First-principles data

- AlAs2Ga2P (I-4m2), +3% biaxial strain in the (001) plane, other dimensions held: HSE06@PBE calculated smallest direct gap 1.232 eV
- HfO4Zr (P21212): PBE calculated smallest direct gap 4.335 eV
- LaScIn2O6 (R32): HSE06 calculated smallest direct gap 4.464 eV
- O3Sc2 (R3m), +2.4% uniaxial strain along [11-20], other dimensions held: PBEsol calculated smallest direct gap 3.482 eV [experimental value: unstrained O3Sc2 (Ia-3): band gap 5.7 eV]
- LuO7Si2Y (C2): rSCAN calculated smallest direct gap 5.423 eV
- K5AgS3 (P-62m): PBEsol calculated smallest direct gap 1.218 eV
- S5SeSn3 (P3m1), -0.75% biaxial strain in the (0001) plane: HSE06@PBE calculated smallest direct gap 1.957 eV
- MgCdZn2O4 (P3m1): mBJ calculated smallest direct gap 1.841 eV
- F2KNa (R-3m): PBE calculated smallest direct gap 5.958 eV
- Cs2HgTe2 (Pbam), on the lattice of Cs2HgSe2: HSE06@PBE calculated smallest direct gap 2.565 eV
- Pb2MoO5 (C2/m): PBEsol calculated smallest direct gap 2.909 eV
- 10H-ZnS (P63mc), +1.6% biaxial strain in the (0001) plane, other dimensions held: HSE06@PBE calculated smallest direct gap 3.117 eV [experimental value: unstrained ZnS (sphalerite, F-43m): band gap 3.54 eV (298 K)]
- AlCu2GaO4 (P-3m1), -3% biaxial strain in the (0001) plane, other dimensions held: WC calculated smallest direct gap 2.354 eV
- BiO3Sc (P4mm): GLLB-SC calculated smallest direct gap 4.227 eV
- Mg6O12TeW (R-3): LDA calculated smallest direct gap 3.436 eV
- InGa2BN4 (P3m1), at 8 GPa: GW (G0W0@PBEsol) calculated smallest direct gap 1.917 eV
- Br4CdHg, 2D slab: HSE06@PBE calculated smallest direct gap 3.258 eV
- InNbO4 (Cmmm), +2% biaxial strain in the (001) plane: HSE06@PBE calculated smallest direct gap 3.894 eV
- AlInPSb (R3m): HSE06 calculated smallest direct gap 0.888 eV
- CdSSeZn (P3m1), +2% biaxial strain in the (0001) plane: PBE+SOC calculated smallest direct gap 0.977 eV [experimental value: Cd0.5Zn0.5S0.5Se0.5 (wurtzite, P63mc): band gap 2.43 eV (film, 300 K, optical transmission)]
- Al3GaP4 (P-43m), +1.5% uniaxial strain along [001]: PBE calculated smallest direct gap 1.599 eV
- BaPbTiSnO6 (F-43m): LDA calculated smallest direct gap 3.118 eV
- O9Sr3W2 (R-3c): HSE06@PBE calculated smallest direct gap 5.120 eV
- HfS2Se2Sn (Cm): r2SCAN calculated smallest direct gap 0.218 eV
- C2GaNb (P63mc): HSE06@PBE calculated smallest direct gap 1.761 eV
- MgS6Zn5 (Cm): PBE0@PBE calculated smallest direct gap 4.056 eV
- GeO4Si (Cmmm), +1.2% uniaxial strain along [100]: GW (G0W0@PBE) calculated smallest direct gap 4.971 eV
- Ge5N8Si (F-43m), -3% biaxial strain in the (001) plane, other dimensions held: GLLB-SC calculated smallest direct gap 3.781 eV
- N2PbZr (P3m1), at 3 GPa: HSEsol calculated smallest direct gap 1.364 eV
- PbSSeZn (R3m): rev-vdW-DF2 calculated smallest direct gap 1.383 eV
- 3R-CuInO2, -0.8% biaxial strain in the (10-10) plane: PBE calculated smallest direct gap 0.638 eV
- B3 MgS: PBEsol calculated smallest direct gap 3.329 eV